DFT results

With r²SCAN, we obtain for Ta substituting for Zn in ZnSnSb2 (space group I-42d) (1 in 8) a lattice constant a of 6.345 Å, a cell parameter along the c axis of 12.72 Å, an average bond length at the dopant site (4 nearest neighbors) of 2.702 Å and a relative variation of the volume per atom of 1.445 %. Calculations on S_O (site 2 of 4) in Ga2GeO5 (space group No. 58) (substitution level 1/20) with HSE06 yield a lattice constant a of 8.438 Å, a lattice constant b of 8.245 Å, a cell parameter along the c axis of 5.780 Å, an average bond length at the dopant site (3 nearest neighbors) of 2.296 Å and a relative variation of the volume per atom of 1.920 %. With PBEsol, we obtain for Ta_Co in L21 TiCo2Al (dopant: Ta, 12.5%) a lattice constant a of 5.862 Å, an average bond length at the dopant site (8 nearest neighbors) of 2.602 Å and a relative variation of the volume per atom of 5.289 %. With r²SCAN, we obtain for Bi substituting for Hg in AgHg2TlS4 (space group I-42m) (12.5% Bi) a lattice constant a of 5.966 Å, a cell parameter along the c axis of 11.91 Å, an average bond length at the dopant site (4 nearest neighbors) of 2.717 Å and a relative variation of the volume per atom of 2.432 %. With r²SCAN, we obtain for Al_Sn in stannite Cu2CdSnSe4 (space group No. 121) (substitution level 1/4) a lattice constant a of 5.803 Å, a cell parameter along the c axis of 11.46 Å, an average bond length at the dopant site (4 nearest neighbors) of 2.412 Å and a relative variation of the volume per atom of -1.816 %. Calculations on In substituting for Cd (site 2 of 2) in Cd2HgS3 (space group P3m1) (25% In) with r²SCAN yield a lattice constant a of 4.223 Å, a cell parameter along the c axis of 10.26 Å, an average bond length at the dopant site (4 nearest neighbors) of 2.595 Å and a relative variation of the volume per atom of 2.804 %. With HSE06+D3, we obtain for ScSe2 (space group No. 2) a lattice constant a of 3.850 Å, a lattice constant b of 6.043 Å, a cell parameter along the c axis of 7.117 Å, a density of 4.411 g/cc, a ⟨d_NN⟩ of 2.553 Å and an avg. interlayer spacing of 5.625 Å. With r²SCAN, we obtain for Sn substituting for Al (site 3 of 4) in Al4Hf2ZrC6 (space group R3m) (1 in 16) a lattice constant a of 3.328 Å, a cell parameter along the c axis of 49.27 Å, an average bond length at the dopant site (4 nearest neighbors) of 2.173 Å and a relative variation of the volume per atom of 1.034 %. Calculations on CaSn2O3 (space group Pnma) with HSE06+D3 yield a lattice constant a of 5.735 Å, a lattice constant b of 14.05 Å, a cell parameter along the c axis of 5.426 Å, a density of 4.945 g/cc, a ⟨d_NN⟩ of 2.112 Å and an avg. interlayer spacing of 7.026 Å. With r²SCAN, we obtain for As_Si (site 1 of 2) in PdSi3P4 (space group No. 121) (substitution level 1/12) a lattice constant a of 5.295 Å, a cell parameter along the c axis of 10.50 Å, an average bond length at the dopant site (4 nearest neighbors) of 2.355 Å and a relative variation of the volume per atom of 1.068 %. Calculations on Pt5GaP (space group No. 123) with r²SCAN yield a lattice constant a of 3.913 Å and a cell parameter along the c axis of 6.888 Å. Measurements on it find a = 3.9, c = 6.856 Å (tetragonal 1-5-1 layered structure, 300 K, synchrotron powder XRD). Calculations on In_Ga in SrGaSi (space group No. 187) (substitution level 1/8) with r²SCAN yield a lattice constant a of 4.217 Å, a cell parameter along the c axis of 4.738 Å, an average bond length at the dopant site (3 nearest neighbors) of 2.533 Å and a relative variation of the volume per atom of 1.910 %. With r²SCAN, we obtain for Mn substituting for Mg in MgYPd (space group P-62m) (1 in 9) a lattice constant a of 7.431 Å, a cell parameter along the c axis of 4.049 Å, an average bond length at the dopant site (12 nearest neighbors) of 3.085 Å and a relative variation of the volume per atom of -0.578 %. With r²SCAN, we obtain for Bi substituting for W (site 1 of 3) in Ta3W3Mo (space group Cm) (1 in 12) a lattice constant a of 4.604 Å, a lattice constant b of 3.238 Å, a cell parameter along the c axis of 16.06 Å, an average bond length at the dopant site (14 nearest neighbors) of 3.000 Å and a relative variation of the volume per atom of 1.721 %. Calculations on Zr_Nb in NbMoRuC (space group No. 187) (substitution level 1/8) with r²SCAN yield a lattice constant a of 3.033 Å, a cell parameter along the c axis of 13.46 Å, an average bond length at the dopant site (3 nearest neighbors) of 2.269 Å and a relative variation of the volume per atom of 0.720 %. With r²SCAN, we obtain for Pd_Ru (13-fold site) in Ti2Ta2NbRu5 (space group No. 123) (substitution level 1/20) a lattice constant a of 3.065 Å, a cell parameter along the c axis of 16.32 Å and a relative variation of the volume per atom of 0.153 %. Calculations on Ta substituting for Th in Rb2Li2ThO4 (space group C2/m) (25% Ta) with r²SCAN yield a lattice constant a of 12.54 Å, a lattice constant b of 3.596 Å, a cell parameter along the c axis of 6.725 Å, an average bond length at the dopant site (6 nearest neighbors) of 2.028 Å and a relative variation of the volume per atom of -2.522 %. With r²SCAN, we obtain for Co_Cu in La2Cu2O5 (space group No. 55) (substitution level 1/8) a lattice constant a of 5.477 Å, a lattice constant b of 10.49 Å, a cell parameter along the c axis of 3.892 Å, an average bond length at the dopant site (4 nearest neighbors) of 1.956 Å and a relative variation of the volume per atom of 0.524 %. With r²SCAN, we obtain for Ba2ScTaO6 (space group No. 123) a lattice constant a of 5.846 Å and a cell parameter along the c axis of 4.102 Å. Calculations on Zr substituting for Sc (site 3 of 3) in Sc3In2GaN6 (space group Pm) (1 in 12) with r²SCAN yield a lattice constant a of 4.566 Å, a lattice constant b of 4.540 Å, a cell parameter along the c axis of 7.103 Å, an average bond length at the dopant site (6 nearest neighbors) of 2.242 Å and a relative variation of the volume per atom of 0.530 %. With r²SCAN, we obtain for Sn_Al in Nb2AlC MAX phase (space group No. 194) (dopant: Sn, 25%) a lattice constant a of 3.141 Å, a cell parameter along the c axis of 13.95 Å, an average bond length at the dopant site (12 nearest neighbors) of 3.065 Å and a relative variation of the volume per atom of 2.423 %. Calculations on Au_Mo in VMoO5 (space group No. 85) (substitution level 1/4) with PBEsol yield a lattice constant a of 6.543 Å, a cell parameter along the c axis of 4.413 Å, an average bond length at the dopant site (4 nearest neighbors) of 2.172 Å and a relative variation of the volume per atom of -1.637 %. With r2SCAN+D3(BJ), we obtain for TiPt3S3Se5 (space group No. 8) a lattice constant a of 23.08 Å, a lattice constant b of 3.605 Å and a cell parameter along the c axis of 6.139 Å. Calculations on PdSnSe4 (space group No. 12) with HSE06+D3 yield a lattice constant a of 11.64 Å, a lattice constant b of 3.765 Å, a cell parameter along the c axis of 6.440 Å, a density of 6.475 g/cc, a ⟨d_NN⟩ of 2.537 Å and an angle between the a and c axes of the conventional cell of 100.5 degrees.